Calculated properties

When Ga6PAs2Sb3 in P3m1 is calculated with PET-OMat-S (machine-learned potential), the mean atomic volume is 26.3 Å³/atom.

We ran GGA-PBE on monoclinic GeSi2O6 in C2, monoclinic and found that its calculated Eg is 4.64 eV.

We ran GW (G0W0@PBEsol) on tetragonal SrHfO3 in I4/mcm and found that its calculated lowest direct band-gap energy E_dir is 5.887 eV. Experimentally, SrHfO3 (Pnma) has a band gap of 6.1 eV (film, spectroscopic ellipsometry).

We ran HSE06@PBE on tetragonal BaLaGaO4 in I4mm, tetragonal (+3% uniaxial strain along [001]) and found that its calculated Eg is 4.38 eV.

We ran WC on trigonal ZrSiC2 in P3m1, trigonal and found that its reciprocal of the direction-averaged inverse hole effective mass is 0.472 m₀.

When LiLaW2O8 in I-4 (-3% biaxial strain in the (001) plane) is calculated with PET-OMAD-S (machine-learned potential), the E_strained − E_unstrained is 10.45 meV per atom and the half-trace of the in-plane stress tensor (compression negative) is -4.646 GPa.

When rhombohedral MgZnO2 in R-3m, rhombohedral (+2.4% uniaxial strain along [0001]) is calculated with GGA-PBE, the reciprocal of the direction-averaged inverse hole effective mass is 1.078 m₀, the E_strained − E_unstrained is 4.475 meV per atom and the uniaxial stress (+ tensile, − compressive) is 6.348 GPa.

When orthorhombic AgCu2Sn in Amm2, orthorhombic (+2% biaxial strain in the (100) plane) is calculated with SevenNet-0 (machine-learned potential), the mean atomic volume is 16.4 Å³/atom.